Computed values

| Crystal | Space group | Case | Functional | Remark | Result | measured |
|---|---|---|---|---|---|---|
| Ca3PtAl3Sn2 | - | (10-10) slab, thickness ≈ 12 Å, indices referred to the ordered cell, Mg substituted for the outermost Ca | mBEEF | - | electronic density of states near the Fermi level (within about 0.2 eV) 0.357 states/eV per atom | - |
| Pt3Cu4 (1 0 0) | C2/m, #12 | 15.6 Å thin film | hybrid DFT (HSE06) | - | electronic density of states near the Fermi level (within about 0.2 eV) 0.345 states/eV per atom | - |
| AlSeI | C2/m, #12 | substitutional Cl impurity at the I site (ClI), 1 out of 12 | r²SCAN+D3(BJ) | - | calculated widest gap in the density of states around E_F 2.289 eV; calculated gap between the highest occupied and lowest unoccupied levels 2.289 eV | - |
| TlHgCl3 (1 0 0) | Pnma, #62 | 9.1 Å thin film | HISS | - | calculated smallest direct gap 4.265 eV | bulk TlHgCl3 (Pnma): band gap = 2.74 eV (single crystal, 292 K, optical absorption edge) |
| Mg4Rh7As6 | Im-3m, #229 | substitutional Zn impurity at the Mg site (ZnMg), 1 out of 8 | hybrid DFT (HSE06) | - | energy of substitution 1.15 eV | - |
| Pd3Se2 | R3, #146 | - | r²SCAN+SOC | - | electronic density of states near the Fermi level (within about 0.4 eV) 0.381 states/eV per atom | - |
| La4HfAs5 | I4 | (110) surface, 13.3 Å film | MS1 | - | WF 2.60 eV | - |
| MgNi3 | P63/mmc, #194 | - | hybrid DFT (HSE06) | - | net spin moment 0.41 Bohr magnetons per atom | - |
| BaCuO4 | P-1 | - | WC | doubtful | m_e* 2.74 m_e | - |
| wurtzite-stannite Cu2MnSiS4 | - | - | r²SCAN+rVV10 | - | highest spin magnetic moment among all atomic sites 4.301 μ_B | ordered moment = 4.1 μB (for Mn, 2 K, neutron powder diffraction) |
| Ca2CuAl3 (10-10) | P63/mmc, #194 | 14.5 Å thin film | DFT (r2SCAN) | - | electronic density of states near the Fermi level (within about 0.2 eV) 0.464 states/eV per atom | - |
| BaAgInP2 | C2/m | - | DFT (PBEsol) | - | lowest Γ-point phonon frequency excluding acoustic modes (imaginary reported as negative) 33.37 cm-1 | - |
| zircon LuVO4 | - | substitutional Cd impurity at the Lu site (Cd_Lu), 1 out of 8 | r²SCAN+D3(BJ)-ATM | - | energy of substitution 9.46 eV | - |
| MgGa3 | I4/mmm | neutral Mg vacancy, 36-atom cell, Mg-rich | hybrid DFT (HSE06) | doubtful: it includes the strain energy of another functional's geometry | formation energy E_f 0.54 eV | - |
| MoPt3 | P4/mmm, #123 | substitutional Re impurity at the Mo site (ReMo), 1 out of 9 | optB88-vdW | - | electronic density of states near the Fermi level (within about 0.4 eV) 0.818 states/eV per atom | - |
| NbRhAu | I4mm | (110) surface, 4.7 Å film | WC | - | WF 4.93 eV | - |
| KNaCu2S2 | Imm2 | - | DFT (PBEsol) | doubtful: the gap is so narrow that the bands may be inverted | directional harmonic mean hole mass ⟨1/m_h*⟩⁻¹ 0.181 m_e | - |
| BaLa4FeCu4O13 | P4/m, #83 | neutral Cu antisite on the La site (CuLa), 46-site supercell | DFT (r2SCAN) | doubtful | electronic density of states near the Fermi level (within about 0.4 eV) 0.167 states/eV per atom; spin polarization around the Fermi energy 3.60 %; net spin magnetic moment per cell 8.508 μ_B; highest spin magnetic moment among all atomic sites 3.770 μ_B | - |
| La2Co2Ge2N (0 1 0) | C2/m, #12 | 3.9 Å thin film | vdW-DF3-opt2 | doubtful: it includes the strain energy of another functional's geometry | E_surf 1.53 J m⁻² | - |
| MgPdGa (1 0 0) | Pnma, #62 | 5.8 Å thin film | MACE-MPA-0 (machine-learned potential) | - | E_surf 0.91 J m⁻² | - |
| CaSO4 | I41/a | neutral O interstitial, 24-atom cell | DFT (LDA) | - | calculated widest gap in the density of states around E_F 4.422 eV; calculated gap between the highest occupied and lowest unoccupied levels 4.422 eV | - |
| CaRuCoSi2 | I-4m2, #119 | - | HSEsol | - | electronic density of states near the Fermi level (within about 0.2 eV) 0.401 states/eV per atom | - |
| Sc2Mn3Fe | P63/mmc | neutral Mn-on-Fe antisite, 36-atom cell | DFT (r2SCAN) | doubtful | average nearest-neighbor outward relaxation at the defect site 0.043 angstrom; largest host-atom relaxation distance 0.075 angstrom | - |
| In8As5Sb3 | Pm, #6 | substitutional Ti impurity at the In site (TiIn) (site 8 of 8), 1 out of 16 | hybrid DFT (HSE06) | doubtful: the cell isn't fully relaxed | energy of substitution 0.10 eV | - |
| MgSc2MnO6 | R-3, #148 | - | hybrid DFT (HSE06) | - | highest spin magnetic moment among all atomic sites 2.740 μ_B | - |
| rhombohedral Al4C3 | R-3m, #166 | substitutional Se impurity at the C site (SeC) (5-fold site), 1 out of 27 | hybrid DFT (HSE06) | - | energy of substitution 3.32 eV | - |
| Pd2Au2AgCu2 (0 0 1) | C2/m, #12 | 11.8 Å thin film | DFT (r2SCAN) | - | electronic density of states near the Fermi level (within about 0.2 eV) 0.287 states/eV per atom | - |
| ScZrP2 | R-3m, #166 | substitutional Ti impurity at the Zr site (TiZr), 1 out of 7 | DFT (r2SCAN) | - | energy of substitution 0.84 eV | - |
| NbSe2ICl | P-1, #2 | substitutional S impurity at the Cl site (SCl), 1 out of 6 | HSE06+D3(BJ) | - | calculated widest gap in the density of states around E_F 1.148 eV; calculated gap between the highest occupied and lowest unoccupied levels 1.148 eV; net spin magnetic moment per cell 1 μ_B; highest spin magnetic moment among all atomic sites 0.584 μ_B | - |
| Ta4WC2N3 | Cm, #8 | neutral vacant N site (VN) (site 2 of 3), 30-site supercell | DFT (r2SCAN) | - | electronic density of states near the Fermi level (within about 0.4 eV) 0.303 states/eV per atom | - |
| Mg2CdSe3 | C2/m, #12 | - | DFT (PBEsol) | - | atomic volume 21.0 Å³/atom | - |
| Na2AlScSe4 | P2/m, #10 | - | DFT (PBEsol) | - | m_e* 0.41 m_e | - |